DFT results

Calculations on the silver copper selenide AgCuSe (Cmcm, no. 63) (shear strain of +1.8% between the [001] and [100] directions) with PBEsol0 yield a calculated E_gap of 1.3 eV.
With HSE06@PBE, we obtain for H2CdO2 (Cm) (-2% uniaxial strain along [100]) a calculated E_gap of 3.2 eV. In the lab, H2CdO2 (P-3m1) shows a band gap of 4.45 eV (nanostructure, 40 nm, optical absorption).
With DFT (r2SCAN), we obtain for AlTaC2 (P63mc) a calculated E_gap of 0.8 eV.
With PBEsol0, we obtain for TiAsCl (P3m1, no. 156) (+1% equibiaxial strain in (0001), other strain components zero) a calculated E_gap of 2.0 eV.